First-principles data

Task: estimate the r²SCAN+rVV10 result for TeSe₂ [P1].
Answer: energy of formation 0.0 eV/atom

Q: What does r2SCAN give for Heusler Co₂MnGa [Fm-3m] (remark: metallic, and in good metals electrons carry most of the heat)?
A: The electronic thermal conductivity by Wiedemann Franz at 300 K (PBEsol) is 26 W/(m K), the bulk over shear modulus is 1.90, the longitudinal sound speed is 6.12 km/s, the transverse sound speed is 3.41 km/s, the mean sound speed is 3.79 km/s, the Debye temperature is 501 K and the minimum lattice thermal conductivity is 1.4 W/(m K).
Experiment gives Co2MnGa (Fm-3m) a Debye temperature of 360 K (L21 full Heusler, single crystal, calorimetric, specific heat).

Q: What does r²SCAN+rVV10 give for Cd(C₂H₆OS)₂(SCN)₂ [P-1]?
A: The elastic constant (C24) is -0.8 GPa, the elastic constant (C25) is -1.0 GPa, the elastic constant (C26) is 2.0 GPa, the elastic constant (C34) is -5.1 GPa, the elastic constant (C35) is -0.7 GPa and the elastic constant (C36) is 0.7 GPa.

Q: What does r2SCAN give for YZr₂Rh₃ [P4/mmm]?
A: The elastic constant (C11) is 172 GPa, the elastic constant (C12) is 133 GPa, the elastic constant (C13) is 109 GPa, the elastic constant (C33) is 186 GPa, the elastic constant (C44) is 36.9 GPa and the elastic constant (C66) is 42.7 GPa.